Computed values

Task: estimate the r2SCAN result for LaSc3InN5 [P1].
Answer: ΔH_f -1.5 eV per atom

Task: estimate the r2SCAN result for MnZrF8 [Cmmm].
Answer: ΔH_f -3.2 eV per atom

Q: What does r2SCAN give for LaSc3Si3 [Cc]?
A: The ΔH_f is -0.8 eV per atom.

Q: What does r2SCAN give for LiHf2O3(BO3) [P21/c, No. 14]?
A: The ΔH_f is -3.3 eV per atom.

Task: estimate the r2SCAN result for MgZnBeO3 [P6322, No. 182].
Answer: ΔH_f -2.4 eV per atom

Q: What does r2SCAN give for CoS2 [Pnnm]?
A: The ΔH_f is -0.5 eV per atom.
Experiment gives CoS2 (Pa-3) a formation enthalpy of -153.1 kJ/mol (298 K).

Task: estimate the r2SCAN result for Sc3HfH8 [I4/mmm].
Answer: ΔH_f -0.7 eV per atom

Q: What does r2SCAN give for HfVF6 [R-3, No. 148]?
A: The ΔH_f is -3.7 eV per atom.

Q: What does HSE06 give for CdBeSe2 [Pna21, No. 33]?
A: The ΔH_f is -0.8 eV per atom.

Q: What does HSEsol give for LiGaSiSe4 [Pc, No. 7]?
A: The ΔH_f is -0.8 eV per atom.

Q: What does r2SCAN give for Cs4SnGe8 [Cm, No. 8]?
A: The ΔH_f is -0.2 eV per atom.

Task: estimate the r2SCAN result for ordered Hf0.8Zr0.2C [I4/m, No. 87].
Answer: ΔH_f -1.1 eV per atom